Compound & Symmetry & System & Method & Result & experiment \\
\hline
BaTiO2S & Pm & -0.8% uniaxial strain along [010] & PBEsol & hole effective mass (harmonic mean over directions) 0.696 m0 & - \\
Zr$_5$Al$_2$C$_3$ & R$\bar{3}$m & - & PBE & density of states within about 0.2 eV of the Fermi energy 0.304 states/eV per atom & - \\
Au3Ag3Sn2 & Amm2 & -3.6% biaxial strain in the (001) plane & PBE & average volume per atom 19.3 A^3/atom & - \\
orthorhombic tridymite (silica) & C222$_1$ & - & PBEsol & average volume per atom 15.4 A^3/atom & volume 15.08 Å³/atom (diffraction) \\